Néel temperature: theory against experiment

CaMn2O4 (Pbcm): measured: 225 K (orthorhombic); 217 K; 220 K (marokite) | calculated: r2SCAN+U fit to orders, Monte Carlo 148 K
Ruddlesden-Popper Sr3Mn2O7: measured: 160 K (n=2 Ruddlesden-Popper, neutron powder diffraction) | calculated: r2SCAN linear response, Monte Carlo 124 K
cubic double perovskite Sr2MnWO6 (Fm-3m): measured: 10 K (cubic, (NH4)3FeF6 type) | calculated: r2SCAN+U 14 K
MnSeO3 (Pnma): measured: 51 K (orthorhombic perovskite); 53.5 K (distorted perovskite, neutron powder diffraction) | calculated: r2SCAN+U fit to orders, Monte Carlo 39 K; r2SCAN+U 39 K
CrPS4 (C2/m): measured: 37.9 K (by magnetometry, on a single crystal); 36 K (bulk, A-type, approximate) | calculated: r2SCAN+rVV10 35 K; r2SCAN linear response, Monte Carlo 54 K
grattarolaite (Fe3O3(PO4)): measured: 175 K (magnetic susceptibility); 163 K (by heat capacity and magnetisation, on a polycrystal) | calculated: r2SCAN+U 203 K
troilite (FeS) (P-62c): measured: 315 °C, or 588 K (troilite); 340 °C, or 613 K (troilite) | calculated: DFT (r2SCAN) 976 K
orthorhombic La2CoO4: measured: 275 K | calculated: r2SCAN linear response, Monte Carlo 165 K; DFT (r2SCAN) 173 K